* tetragonal ordered AlP0.75As0.25 [I-42m], -0.5% biaxial strain in the (001) plane: DFT (LDA) volume 20 Å³/atom
* B2 PdCu: DFT (PBEsol) volume 13 Å³/atom; vs experimental value: volume 13.34 Å³/atom (diffraction)
* hexagonal VMo2WS8 [P-6m2]: PBE+D3(BJ) volume 17 Å³/atom
* cubic AgBr [F-43m]: GFN1-xTB (tight binding) volume 32 Å³/atom; vs experimental value: AgBr (Fm-3m): volume 24.07 Å³/atom (diffraction)
* SnGeS2 [Cm]: DFT (LDA) volume 21 Å³/atom
* hexagonal Ge2SiC [P-6m2]: GFN1-xTB (tight binding) (remark: doubtful: it relaxed to a cell whose proportions differ from the given one's by over 8%) volume 26 Å³/atom
* tetragonal Pd3Co3Fe2 [P4mm]: PET-OMat-S (machine-learned potential) volume 13 Å³/atom
* monoclinic ordered HfTa0.5Nb0.5C2 [C2/m]: MACE-MPA-0 (machine-learned potential) volume 12 Å³/atom
* monoclinic Al2SbBi [Pm], Pm order with 56% unlike pairs: DFT (PBEsol) volume 31 Å³/atom
* tetragonal AlSnCoRu [P4mm], +2% biaxial strain in the (001) plane: DFT (PBE) volume 15 Å³/atom
* trigonal ordered GaAs0.5Sb0.5 [P3m1], +3% biaxial strain in the (0001) plane: PET-OMAD-S (machine-learned potential) volume 27 Å³/atom
* hexagonal TaScBO [P-6m2]: MACE-MPA-0 (machine-learned potential) volume 12 Å³/atom
* tetragonal RuSrO3 [I4/mcm], -2% biaxial strain in the (001) plane: DFT (r2SCAN) volume 12 Å³/atom; vs experimental value: unstrained RuSrO3 (Pnma): volume 12.08 Å³/atom (diffraction)
* Zn2SnSiO6 [R3], +2% biaxial strain in the (0001) plane: rigid-ion Morse (force field) volume 10 Å³/atom
* orthorhombic PbInI3 [Cmcm]: DFT (r2SCAN) volume 42 Å³/atom
* hexagonal CoFe7 [P-6m2]: MEAM (force field) volume 12 Å³/atom
* orthorhombic ordered Zr0.5Ti0.5Si2 [F222], +2% uniaxial strain along [001]: DFT (PBEsol) volume 15 Å³/atom
* tetragonal AlCoRuNb [P4mm], -0.8% biaxial strain in the (001) plane: DFT (PBEsol) volume 13 Å³/atom
* orthorhombic SnCuMg6 [Amm2], +1% biaxial strain in the (001) plane: CHGNet 0.3.0 (machine-learned potential) volume 21 Å³/atom
* ZnGaAlO4 [Imma]: DFT (LDA) volume 10 Å³/atom
* trigonal VZrHfN3 [P3m1]: PET-MAD-S 1.6 (machine-learned potential) volume 11 Å³/atom
* hexagonal InAg [P-6m2]: PET-OMat-S (machine-learned potential) volume 21 Å³/atom
* zinc-blende GaSb [F-43m]: DFT (PBEsol) volume 29 Å³/atom
* monoclinic Ni3RuGe3Si [Pm], -2.4% biaxial strain in the (001) plane: SevenNet-0 (machine-learned potential) volume 13 Å³/atom